DFT results

Task: estimate the r2SCAN result for rhombohedral MgCd3S2Se2 (R-3m).
Answer: mean atomic volume 21 Å³ per atom

Experiment gives SiO2 (P3121) a volume of 12.62 Å³/atom (diffraction).
Task: estimate the vdW-DF-cx result for β-cristobalite silica (I-42d).
Answer: mean atomic volume 14 Å³ per atom